First-principles data

When gallium(III) phosphide (space group R-3m) ((11-20) plane strained biaxially by +0.5%) is calculated with GFN1-xTB (tight binding), the strain-induced change in total energy is 0.497 meV per atom and the average in-plane stress (tensile positive) is 0.661 GPa. We ran LDA on B4P2AsSb (space group Pmm2) and found that its aggregate compressional wave velocity V<sub>P</sub> is 8.283 km/s, its transverse sound velocity v<sub>t</sub> of the polycrystalline aggregate is 5.330 km/s and its elastic-constant Debye temperature T<sub>D</sub> is 737.7 K. When MgSnGe<sub>2</sub>N<sub>4</sub> (space group Cm) (at 10 GPa) is calculated with LDA (remark: doubtful), the m<sub>h</sub>* (harmonic average over directions) is 0.730 m_0. When MnCoPt<sub>3</sub>Ni<sub>3</sub> (space group P-4m2) is calculated with LDA, the lattice parameter a is 3.621 Å, the c is 7.366 Å, the mass per unit volume is 15.05 g/cm³, the average nearest-neighbor distance ⟨d<sub>NN</sub>⟩ is 2.542 Å, the shortest center-to-vertex distance in the Co coordination polyhedron is 2.560 Å and the maximum first-shell bond length around cobalt is 2.639 Å. When ordered GaP<sub>0.25</sub>As<sub>0.75</sub> (space group P3m1) (at 1.5 GPa) is calculated with GGA-PBE, the ΔV/V is -2.199 %. When millerite (nickel monosulfide) is calculated with r²SCAN, the density of states within about 0.2 eV of the Fermi energy is 0.461 states/eV per atom and the total-energy difference E − E_P-3m1 is -101.8 meV per atom. When Au3Cu3Sn2 (space group Amm2) is calculated with PET-OMat-S (machine-learned potential), the mean atomic volume is 18 Å3/atom. We ran GW (G0W0 from PBE) on wurtzite ZnTe (space group P63mc) and found that its calculated direct band gap is 2.284 eV. In the lab, ZnTe (P63mc) shows a band gap of 2.3 eV (nanostructure, micro-photoluminescence of single nanowires at room temperature). When Pt2NBr (space group P-4m2) is calculated with GGA-PBEsol, the mean atomic volume is 16 Å3/atom. When delta′-LiAl<sub>3</sub> (space group Pm-3m) is calculated with PBEsol+D3(BJ), the minimum optical phonon frequency ω<sub>min</sub> at the Γ point (imaginary modes negative) is 228.6 1/cm. We ran GGA-PBEsol on ScYAl<sub>2</sub>O<sub>6</sub> (space group R32) and found that its calculated band gap E<sub>g</sub> is 4.1 eV. We ran r²SCAN on Nb2TiVO8 (space group Cm) (-0.8% biaxial strain in the (001) plane) and found that its calculated band gap E<sub>g</sub> is 0.0 eV.